ordered Sn0.375Ge0.3125Si0.3125 [P3m1, no. 156], +2% equibiaxial strain in (0001), other strain components zero by DFT-r2SCAN => calculated band gap Eg 0.00 eV
FeZnRbCsH6 [P3m1, no. 156] by DFT-r2SCAN => calculated band gap Eg 2.09 eV
Pt3HfSi4 [Pm, no. 6] by SOGGA => calculated band gap Eg 0.00 eV
Co6Nb6Ta [R-3m, no. 166], (10-10) biaxial strain, ε = +0.75% by DFT-r2SCAN => calculated band gap Eg 0.00 eV
ordered Hf0.5Ti0.5SeTe [C2/m, no. 12] by DFT-HSE06 => calculated band gap Eg 0.00 eV
Pb2Sn2SeS3 [I4/mmm] by DFT-r2SCAN => calculated band gap Eg 0.00 eV
PbCd3SeTe3 [Pmm2], +0.5% biaxial strain in the (001) plane by B3LYP => calculated band gap Eg 2.08 eV
CoMnV6 [Cmmm, no. 65], (010) biaxial strain, ε = +0.75% by HISS => calculated band gap Eg 0.00 eV
rock-salt LuBi [Fm-3m] by HISS => calculated band gap Eg 0.00 eV [lab value: band gap = 0 eV (metallic, no gap)]
ordered GeSe0.6Te0.4 [C2/m, no. 12], at 1.5 GPa by MN15 => calculated band gap Eg 1.46 eV
In2Cu2AgNi3 [R3m, no. 160] by DFT-HSE06 => calculated band gap Eg 0.00 eV
Pb7Ir2Ca [I4/mmm, no. 139] by rev-vdW-DF2 => calculated band gap Eg 0.00 eV